We ran LDA on a neutral missing O atom (site 1 of 4) in NbTaY2O8 (space group No. 5) (24-atom supercell, referenced to the pure elements) (remark: doubtful: it includes the strain energy of another functional's geometry) and found that its defect formation energy is 6.55 eV.

When ZnMgO2(100) surface (space group No. 65) (7.8 Å slab) is calculated with PBEsol, the average distance from each atom to its closest neighbor is 1.895 Å, the slab thickness d between the centres of the outermost atoms is 6.811 Å and the separation of the closest pair of atoms is 1.879 Å.

When a neutral missing Ag atom in B2 CdAg (32-site supercell, μ_Ag at the Ag-rich limit) is calculated with r2SCAN, the defect formation energy is 0.35 eV.

We ran PBE on a neutral O vacancy (site 2 of 4) in Hf2ZrTiO8 (space group Cmm2) (24-atom cell, from the pure elements) and found that its defect formation energy is 6.31 eV.

We ran rev-vdW-DF2 on a nanosheet of SnSb2Te4 (space group No. 166) (1-layer) and found that its ionization potential is 5.10 eV.

When β-trisilicon tetranitride(0001) surface (7.3 Å slab) is calculated with non-SCC DFTB (tight binding), the surface energy γ is 1.63 J/m2. In the lab, Si3N4 (phase not stated) shows a mean surface energy of 1.8 J/m² (powder, clean, not oxidised).

When In3AlGa4Sb8 (space group No. 156) is calculated with MACE-MPA-0 (machine-learned potential), the second-order elastic constant C44 is 20.51 GPa, the highest zone-center phonon frequency of the computed cell is 290.8 cm-1 and the mixing energy relative to GaAlSb2 and GaInSb2 in the P3m1 structure is -1.226 meV/atom.

When PdCo3 (space group No. 25) is calculated with LDA, the E_f is 0.09 eV atom⁻¹.

When alpha-dilithium oxide(111) surface (16.0 Å slab) is calculated with PBEsol (remark: doubtful: it includes the strain energy of another functional's geometry), the surface energy γ is 0.63 J/m2.

We ran PBEsol on In4P2AsSb(010) surface (space group No. 8) (6.4 Å slab) and found that its average distance from each atom to its closest neighbor is 2.584 Å, its slab thickness d between the centres of the outermost atoms is 5.189 Å and its separation of the closest pair of atoms is 2.514 Å.

When a nanosheet of alpha-germanium(II) selenide (space group No. 62) (1-layer) is calculated with HSE06@PBE, the ionization potential is 4.95 eV. In experiments on GeSe (orthorhombic (GeS-type, Pnma)), the ionisation energy is 5.47 eV (photoemission).

We ran PBEsol on strontium dichloride(100) surface (space group No. 58) (16.5 Å slab) and found that its surface energy γ is 0.26 J/m2.

We ran HSE06 on a nanosheet of W2S3Se (space group No. 10) (layer count 2) and found that its E_vac − E_CBM is 3.96 eV.

We ran PBE on Ti2HfSi3C6(010) surface (space group No. 8) (4.8 Å slab) and found that its ionization potential is 4.19 eV.

When a neutral missing Ti atom (site 2 of 3) in Ti4Ge3Si5 (space group No. 5) (36-atom supercell, referenced to the pure elements) is calculated with r2SCAN, the defect formation energy is 3.70 eV.

We ran PBEsol on a neutral missing Na atom (next to 4 Br and 2 Cl) in Na3Cl2Br (space group No. 139) (30-atom supercell, referenced to the pure elements) and found that its defect formation energy is 4.52 eV.

We ran SevenNet-0 (machine-learned potential) on bcc elemental iron(110) surface (space group No. 229) (7.9 Å slab) and found that its surface energy γ is 1.21 J/m2. Experimentally, Fe (δ, Im-3m) has a mean surface energy of 2.08 J/m² (polycrystal).

When FeMnTe2(10-10) surface (space group No. 164) (10.8 Å slab) is calculated with SevenNet-l3i5 (machine-learned potential), the surface energy γ is 0.30 J/m2.

We ran LDA on InGaAlAs3 (space group Imm2) and found that its CBM effective mass is 0.03 m_0.

When AlY2Sc3N6 (space group No. 5) is calculated with PET-OMat-S+D3(BJ) (machine-learned potential), the Hill shear modulus is 107.8 GPa, the modulus of elasticity (Hill average) is 267.5 GPa, the highest zone-center phonon frequency of the computed cell is 629.2 cm-1 and the mixing energy relative to ScYN2 and ScAlN2 in the C2 structure is 58.45 meV/atom.

When InScN2(11-20) surface (space group No. 156) (8.9 Å slab) is calculated with r2SCAN, the E_vac − E_CBM is 3.16 eV.

We ran PBEsol on CSi2 (space group No. 164) and found that its near-Fermi-level density of states (DOS, window half-width ≈ 0.4 eV) is 0.227 states/eV per atom.

We ran LDA on neutral Mo on the S site (site 2 of 4) in Mo3TiS8 (space group No. 187) (36-atom supercell, referenced to the pure elements) (remark: doubtful: it includes the strain energy of another functional's geometry) and found that its defect formation energy is 4.08 eV.

We ran PBEsol on α-titanium and found that its near-Fermi-level density of states (DOS, window half-width ≈ 0.4 eV) is 1.205 states/eV per atom.